Sc4Au3Al (R-3m), at 3 GPa; GGA-PBEsol; average volume per atom 18.5 A^3/atom
Zr3CuPtNiAl3 (P-6); LDA (remark: doubtful: the average over energy may be far from the value at the Fermi level itself, and can even change the other way); mean density of states in a window of roughly ±0.2 eV centred on E$_F$ 0.540 states/eV per atom
Cu2Sb-type MnAlGe (P4/nmm), -2% biaxial strain in the (110) plane; r²SCAN; lattice strain Δd/d$_0$ of the (110) planes 0.910 %
TiHfSi$_2$S$_8$ (No. 119), -0.75% [100] uniaxial strain; GGA-PBEsol (remark: doubtful); low-frequency dielectric constant 18.6
SnVTa (No. 74); HSE; E$_{form}$ 0.05 eV/atom
Al$_3$Ga$_2$N$_5$ (No. 160); r²SCAN (remark: without LO-TO splitting); highest optical phonon frequency at Γ 853 cm^-1
GaAlSb2 (P3m1), +2% uniaxial strain along [0001]; TASK; calculated direct band gap 0.882 eV
Sr$_2$CP$_2$ClBr (No. 8); HSE; E$_{form}$ -1.17 eV/atom
CdIn2SiO6 (R3); HSE; electron effective mass 0.25 mₑ
Cs3TlF4 (R3m); optB88-vdW; average volume per atom 25.1 A^3/atom
AlNiRuTi (No. 216); r²SCAN; average volume per atom 13.2 A^3/atom
MoLi$_2$Br$_6$ (No. 148); GGA-PBEsol; magnetic moment per atom 0.22 μB/atom
AgScBaS$_2$Se (No. 63); r²SCAN; frequency of the lowest Γ-point optical mode (negative values denote imaginary frequencies) 40.06 cm^-1; ⟨ε$_∞$⟩ 6.822; long-wavelength refractive index n$_∞$ averaged over polarisation directions 2.612
RuB (P-6m2), -1% biaxial strain in the (10-10) plane; r²SCAN; average volume per atom 9.9 A^3/atom
AlZnY$_2$ (No. 38); vdW-DF-cx; mean density of states in a window of roughly ±0.2 eV centred on E$_F$ 1.091 states/eV per atom; mean Fermi speed 2.418 10⁵ m/s
MgHgZn2Te4 (P3m1); TASK; m$_h$* (harmonic average over directions) 0.304 mₑ
TeO3 (Pnma); r²SCAN; average volume per atom 11.8 A^3/atom; vs experimental value: TeO3 (R-3c): volume = 11.35 Å³/atom (diffraction)
Zn$_2$MgS$_2$Se (No. 119); r²SCAN; m$_h$* (harmonic average over directions) 0.478 mₑ
CoBaAsO$_6$ (No. 149); r2SCAN+rVV10; average volume per atom 13.2 A^3/atom
RbBr$_2$ (No. 139); r2SCAN+D3(BJ)-ATM+SOC; average volume per atom 39.0 A^3/atom
Au$_4$CaSb (No. 216); GGA-PBEsol; average volume per atom 20.3 A^3/atom
Ba$_4$SeTe$_3$ (No. 65); GGA-PBEsol; K$_0$ 34 GPa
ZnRu$_2$Mo (No. 225), under 10 GPa; HSE; frequency of the lowest Γ-point optical mode (negative values denote imaginary frequencies) 164.9 cm^-1
Zn$_2$Be$_2$MgSe$_5$ (No. 160); GGA-PBEsol (remark: doubtful); phonon thermal conductivity along the c-axis at room temperature 6.016 W/mK